Calculated properties

- Cu₂ZnPbSe₄ (space group I4̄, no. 82): r2SCAN meta-GGA lowest zone-centre optic mode frequency (negative when imaginary) 58.23 cm-1
- NiAuSn₂ (space group P3̄m1, no. 164): PET-OMat-S (machine-learned potential) lowest zone-centre optic mode frequency (negative when imaginary) 84.74 cm-1
- InBiSe₂ (space group R3m, no. 160): r2SCAN meta-GGA lowest zone-centre optic mode frequency (negative when imaginary) 46.57 cm-1
- Co₄Ni (space group Immm, no. 71), -1.2% isotropic strain within the (100) plane: MEAM (force field) lowest zone-centre optic mode frequency (negative when imaginary) 128.8 cm-1
- tetragonal BaTiO3 (space group P4mm), -0.8% biaxial strain in the (110) plane: SOGGA lowest zone-centre optic mode frequency (negative when imaginary) -102.8 cm-1, ε∞ (isotropic average) 6.488, static refractive index n(0) averaged over directions 2.547 [experiment: unstrained BaTiO3 (P4mm): electronic permittivity 5.8 (square of refractive index), refractive index 2.39 (single crystal, wavelength not explicitly stated)]
- cubic perovskite CaNbO₃: r2SCAN meta-GGA lowest zone-centre optic mode frequency (negative when imaginary) -84.77 cm-1
- ordered CdSe₀.₆Te₀.₄ (space group Imm2, no. 44): r2SCAN meta-GGA lowest zone-centre optic mode frequency (negative when imaginary) 30.83 cm-1
- La₂Rh₄NiPdB₂ (space group I4/mmm, no. 139), uniaxial strain ε = -3% along [001]: r2SCAN meta-GGA lowest zone-centre optic mode frequency (negative when imaginary) 32.84 cm-1
- Ba3MgO (space group Pm-3m), -1% biaxial strain in the (001) plane: DFT-LDA lowest zone-centre optic mode frequency (negative when imaginary) 40.86 cm-1
- LaAlO₃ (lanthanum aluminum oxide) (space group Imma, no. 74): DFT (PBEsol) lowest zone-centre optic mode frequency (negative when imaginary) 35.06 cm-1, ε∞ (isotropic average) 4.781, static refractive index n(0) averaged over directions 2.187 [experiment: LaAlO3 (R-3c): refractive index 2 (at 1240 nm, spectroscopic ellipsometry); LaAlO3 (perovskite, R-3c): electronic permittivity 4.51 (single crystal, FTIR reflectivity with factorized TO-LO fit)]
- MgV₂O₆ (magnesium metavanadate) (space group C2/m, no. 12), uniaxial strain ε = -2.4% along [100]: r2SCAN meta-GGA (remark: doubtful: a label or description may not fit the structure that was computed) lowest zone-centre optic mode frequency (negative when imaginary) 115.0 cm-1, ε∞ (isotropic average) 3.960
- ordered Mg₀.₅Zn₀.₅O (space group P4/nmm, no. 129), at 1.5 gigapascals: DFT (PBEsol) lowest zone-centre optic mode frequency (negative when imaginary) 123.9 cm-1, lattice thermal conductivity (κxx + κyy + κzz)/3 at 300 K 14.56 W/(m K), κ_lat ⊥ c at 300 K 16.24 W/(m K), c-axis lattice thermal conductivity at 300 K 11.22 W/(m K), isotopically pure lattice thermal conductivity κ_pure at 300 K, averaged over x, y and z 14.84 W/(m K)
- K2AgSb (space group Cmcm), -2.25% uniaxial strain along [100], other dimensions held: DFT (PBEsol) lowest zone-centre optic mode frequency (negative when imaginary) 58.68 cm-1
- delta-Pd₂Al₃, at 1.5 gigapascals: DFT-LDA lowest zone-centre optic mode frequency (negative when imaginary) 153.3 cm-1
- ordered Hg₀.₂₅Cd₀.₇₅O (space group Pmmm, no. 47), uniaxial ε_[010] = +3%, ε⊥ = 0: PET-OMat-S (machine-learned potential) lowest zone-centre optic mode frequency (negative when imaginary) 26.27 cm-1
- MgBeZn4Se6 (space group P3m1): DFT (PBEsol) lowest zone-centre optic mode frequency (negative when imaginary) 30.17 cm-1, ε∞ (isotropic average) 6.696, lattice thermal conductivity (κxx + κyy + κzz)/3 at 300 K 10.58 W/(m K), κ_lat ⊥ c at 300 K 11.95 W/(m K), isotopically pure lattice thermal conductivity κ_pure at 300 K, averaged over x, y and z 11.02 W/(m K), static refractive index n(0) averaged over directions 2.588
- AlGa₃S₄F₄ (space group P3m1, no. 156): PET-MAD-S 1.6+D3(BJ) (machine-learned potential) lowest zone-centre optic mode frequency (negative when imaginary) 70.80 cm-1
- VTaGe₄ (space group C2/m, no. 12): PET-OMAD-S (machine-learned potential) lowest zone-centre optic mode frequency (negative when imaginary) 123.9 cm-1
- VIrCo (space group P6₃/mmc, no. 194), -0.75% isotropic strain within the (0001) plane: HSE06 hybrid DFT lowest zone-centre optic mode frequency (negative when imaginary) 136.1 cm-1
- PbO2 (space group I41/amd), +1.5% biaxial strain in the (100) plane: PET-MAD-S 1.6 (machine-learned potential) lowest zone-centre optic mode frequency (negative when imaginary) 86.62 cm-1
- YInAl₂N₄ (space group I4̄, no. 82), +4.5% equibiaxial strain in (001), other strain components zero: PET-OMAD-S+D3(BJ) (machine-learned potential) lowest zone-centre optic mode frequency (negative when imaginary) 150.5 cm-1
- tetragonal caesium azide (space group I4/mcm, no. 140): r2SCAN+D3(BJ)-ATM lowest zone-centre optic mode frequency (negative when imaginary) 43.47 cm-1, ε∞ (isotropic average) 2.573, static refractive index n(0) averaged over directions 1.604, double refraction (ne − no) -0.173
- anatase hafnium dioxide (space group I4₁/amd, no. 141): optB88-vdW lowest zone-centre optic mode frequency (negative when imaginary) 114.5 cm-1
- ordered CrS₁.₅Se₀.₅ (space group P3m1, no. 156): LDA+U lowest zone-centre optic mode frequency (negative when imaginary) 21.78 cm-1